Computed values

Compound & Symmetry & Case & Method & Remark & Result & measured \\
\hline
VLiF₄ & I4₁md & under biaxial strain of +3.6% in the (100) plane & PBE & - & net magnetization 0.3 Bohr magnetons per atom & - \\
Pb5SSeTe3 & I4mm & -1.6% uniaxial strain along [001] & PBE & - & a 4.541 Å; unit cell dimension c 31.44 Å; ρ_calc 7.838 g/cc; mean nearest-neighbour distance 3.072 Å; min. Se–1NN distance 2.981 Å; longest Se bond length in the first coordination shell 3.213 Å & - \\
MoRuN₂ & R3̄m & pressurized to 4 GPa & PBE+SOC & - & density of electronic states g(E) within roughly 0.2 eV on either side of the Fermi level 0.706 states/eV per atom; average vF 4.443 10⁵ m/s & - \\
thallium arsenic selenide & R3m & - & GW (G0W0@PBE) & - & calculated minimum direct band gap 1.410 eV & band gap = 1.3 eV \\
NaRbHI & P4mm & - & SevenNet-l3i5+D3(BJ) (machine-learned potential) & - & enthalpy of formation -0.8 eV atom⁻¹ & - \\
Sn₂NbS₃Se₃ & P3m1 & under biaxial strain of -1.5% in the (0001) plane & PBE+D3(BJ) & - & cell volume per atom 22 Å3/atom & - \\
GaBiO₃ & P6₃/mmc & - & PBE & - & lowest zone-center optical phonon frequency (negative if imaginary) 47.16 cm^-1; ε∞ (isotropic average) 5.962; long-wavelength refractive index n∞ averaged over polarisation directions 2.442 & - \\
Sb₂RuFeO₆ & C2/m & - & HSE03 & - & calculated band gap Eg 0.0 eV & - \\
MoTaN₂ & P3m1 & - & PBEsol & - & cell volume per atom 12 Å3/atom & - \\
Sn₂SSe & R3̄m & under biaxial strain of -1% in the (112̄0) plane & PET-OMat-S (machine-learned potential) & - & strain energy 1.331 meV per atom; mean in-plane stress σ∥ (positive = tensile) -0.841 GPa & - \\
rutile iron(II) fluoride & - & - & PBE & - & calculated minimum direct band gap 0.385 eV & - \\
CdKSb & P4/nmm & - & WC & - & enthalpy of formation -0.4 eV atom⁻¹ & - \\
ZrMg₂SiO₆ & R3 & - & PBEsol+U & - & electron effective mass m* 0.88 m0 & - \\
wurtzite tin carbide & - & under biaxial strain of +0.75% in the (0001) plane & PBEsol & - & calculated minimum direct band gap 0.939 eV & - \\
Gd₃LaO₆ & Pm & - & MACE-MPA-0 (machine-learned potential) & - & Hill-averaged shear modulus GH 36.31 GPa; E_VRH 98.67 GPa & - \\
TiZrBa₂O₆ & Fm3̄m & pressurized to 10 GPa & LDA & - & cell volume per atom 13 Å3/atom & - \\
TiZrSrBaO₆ & P4₂/mmc & - & MACE-MPA-0 (machine-learned potential) & - & cell volume per atom 14 Å3/atom & - \\
ZrNiF₆ & Fm3̄m & - & PBEsol & - & cell volume per atom 16 Å3/atom & - \\
cubic indium phosphide & F4̄3m & +1.5% uniaxial deformation along [110] & RPBE & - & calculated minimum direct band gap 0.560 eV & unstrained InP (sphalerite, F-43m): band gap = 1.35 eV (at Γ) \\
Mn₂Ag₂Si₂O₇ & Ama2 & - & PBE+U & - & enthalpy of formation -2.2 eV atom⁻¹ & - \\
Sn₂PbBaS₄ & C2/m & under biaxial strain of +1.5% in the (010) plane & PBEsol & - & longest Pb bond length in the first coordination shell 2.983 Å; lattice strain perpendicular to the (010) planes -1.027 % & - \\
BST50 & Pm & pressurized to 3 GPa & vdW-DF-C09 & doubtful & hole effective mass mh* harmonically averaged over directions 1.106 m0 & - \\
CrWN2 & P-3m1 & -2% uniaxial strain along [0001] & PBEsol & doubtful & density of electronic states g(E) within roughly 0.2 eV on either side of the Fermi level 0.638 states/eV per atom; average vF 4.534 10⁵ m/s; strain energy 8.501 meV per atom; longitudinal stress in uniaxial tension (+) or compression (−) -14.90 GPa & - \\
Co & Fm-3m & no spin & RPBE & - & calculated band gap Eg 0.0 eV & Co (A1, Fm-3m): band gap = 0 eV (metallic, no gap) \\
Al₂In₂AsSb₃ & R3m & - & LDA & - & density of electronic states g(E) within roughly 0.2 eV on either side of the Fermi level 0.035 states/eV per atom & - \\
V₂SeS & C2/m & - & PET-MAD-S 1.6 (machine-learned potential) & - & lowest zone-center optical phonon frequency (negative if imaginary) -144.4 cm^-1 & - \\
W₂NiLi₂O₈ & P1̄ & under biaxial strain of -1% in the (010) plane & PBEsol & - & a 4.835 Å; b-axis length 5.561 Å; unit cell dimension c 5.737 Å; ρ_calc 7.247 g/cc; mean nearest-neighbour distance 1.871 Å; min. Ni–1NN distance 1.985 Å & W2NiLi2O8 (P-1): a = 4.903, b = 5.597, c = 5.836 Å (powder XRD, on the paper's own axes) \\
indium niobate & Cmmm & under biaxial strain of +2.4% in the (010) plane & PBE & - & cell volume per atom 13 Å3/atom & unstrained InNbO4 (P2/c): volume = 11.96 Å³/atom (diffraction) \\
cubic SrTiO3 & Pm-3m & -0.5% uniaxial strain along [001] & PET-OMat-S (machine-learned potential) & - & lowest zone-center optical phonon frequency (negative if imaginary) -135.4 cm^-1 & - \\
SiGe & Pmm2 & under biaxial strain of -1.5% in the (001) plane & r²SCAN & - & cell volume per atom 21 Å3/atom & - \\
indium(III) iodide & - & sheet & WC & - & calculated minimum direct band gap 1.924 eV & - \\
Hg₂SSe & P4̄m2 & +0.5% uniaxial deformation along [001] & PBEsol & - & strain energy 0.045 meV per atom; longitudinal stress in uniaxial tension (+) or compression (−) 0.117 GPa & - \\